Computed values

At the DFT-r2SCAN level, La2TiIr3Si4 in C222 shows a density of states within about 0.4 eV of the Fermi level of 0.611 states/eV per atom.
According to DFT-PBEsol, MgYAlGe2 in P3m1 has a density of states within about 0.4 eV of the Fermi level of 0.173 states/eV per atom.
At the DFT-r2SCAN level, Ni5Ga2Si in I4/mmm shows a volume of 11.2 Å³/atom.
At the DFT-PBEsol level, a neutral Hf monovacancy (VHf) in HfCoSi in P4/nmm (24-atom supercell, referenced to the pure elements) shows a formation energy of 4.21 eV.
According to DFT (LDA), Co3Si in P63/mmc has a density of states within about 0.4 eV of the Fermi level of 1.382 states/eV per atom.
At the r²SCAN+rVV10 level, the (110) V4MoMn5 surface in P4/mmm (4.0-Å-thick slab) (remark: doubtful: it includes the strain energy of another functional's geometry) shows a surface energy of 3.48 J/m2.
At the PBEsol+DMFT level, BaNbP2O8 in C2/m shows a largest lasting moment of a d shell in the paramagnet of 0.935 μB and a largest instantaneous moment of a d shell of 1.488 μB.
At the DFT-HSE06 level, a neutral Ir monovacancy (VIr) in IrPt in P4/nmm (32-atom host supercell) shows a density of states within about 0.4 eV of the Fermi level of 0.753 states/eV per atom.
At the DFT (LDA) level, Sn2Sb2Te5 in P-3m1 shows a computed widest gap near the Fermi level of 0.308 eV and a computed gap between filled and empty levels of 0.308 eV.
According to DFT (LDA), Zr4I4BrCl3 in P1 has a volume of 26.2 Å³/atom.
According to rev-vdW-DF2, the (001) surface of Ta3Nb8 in C2/m (12.4 Å film) (remark: doubtful: it includes the strain energy of another functional's geometry) has a surface energy of 2.79 J/m2.
At the DFT-r2SCAN level, Zr substituting for La (6-fold site) in La3Al2 in P4/mbm (1 in 18) shows a substitution energy of 0.70 eV.
According to DFT (LDA), Si-site B (BSi) (site 1 of 10) in SnSi5 in P3m1 (1 in every 30 substituted) has a density of states within about 0.4 eV of the Fermi level of 0.080 states/eV per atom.
According to DFT-r2SCAN, Ru2CoAg in P3m1 has a bulk modulus of 199 GPa.
At the HSE06+D3 level, a sheet of digallium pentatelluride (Ga2Te5) in Cmc2_1 (N = 2 layers) shows a computed band gap of 1.39 eV. As measured, Ga2Te5 (I4/m) has a smallest direct gap of 1.36 eV (film, optical absorption corrected for scattering).
According to DFT-r2SCAN, neutral antisite Ta on the Ni sublattice (TaNi) in TaCo2Ni in P4/mmm (32-atom host supercell) has a mean outward shift of the defect site's first shell of neighbours of 0.070 Å and a largest shift of a host atom of 0.108 Å.